Crystal	Symmetry	Case	Method	Result	lab value
tetragonal BaAg2S2	I41/amd	-	DFT-PBEsol	volume 26 Å³/atom	BaAg2S2 (P-3m1): volume 23.97 Å³/atom (diffraction)
rhombohedral PbSc2RuO6	R3	+1% (0001) biaxial strain	SevenNet-l3i5 (machine-learned potential)	energy relative to the unstrained cell 1.741 meV/atom; mean in-plane stress, positive in tension 2.143 GPa	-
orthorhombic LuMg5Pd3Zn3	Imm2	-	SOGGA	formation energy -0.4 eV/atom	-
Li2HfP2	P-3m1	-	PET-MAD-S 1.6 (machine-learned potential)	formation energy -1.1 eV/atom	-
rhombohedral NiPt	R-3m	+1.5% (10-10) biaxial strain	DFT-r2SCAN	volume 14 Å³/atom	-
wurtzite MgTe	P63mc	-	M06-HF	calculated smallest direct gap 7.506 eV	band gap 3.49 eV (β, wurtzite, direct)
tetragonal Rh2NiZn4	I4/mmm	-	SevenNet-0 (machine-learned potential)	lowest optical phonon at the zone centre (negative if imaginary) 46.12 cm⁻¹	-
TiS	P-6m2	-	DFT-PBEsol	volume 14 Å³/atom	TiS (R-3m): volume 14.86 Å³/atom (diffraction)
monoclinic IrCu2	C2/m	-	DFT-PBEsol	lowest optical phonon at the zone centre (negative if imaginary) 87.19 cm⁻¹	-
cubic SnS2	Fd-3m	[001]–[110] shear strain: +1.8%	DFT-r2SCAN	lowest optical phonon at the zone centre (negative if imaginary) 62.69 cm⁻¹; mean electronic relative permittivity 6.375; long-wavelength refractive index (mean over directions) 2.525	unstrained SnS2 (P-3m1): electronic permittivity 5.7 (along c, infrared reflectivity), refractive index 2.85 (in the basal plane)
HfZrO4	I-4m2	+1.5% biaxial strain in the (001) plane, other dimensions held	DFT-HSE06	calculated smallest direct gap 5.793 eV	-
orthorhombic Y2MnCo2	Immm	-	DFT-HSE06	net magnetic moment 1.4 μB/atom	-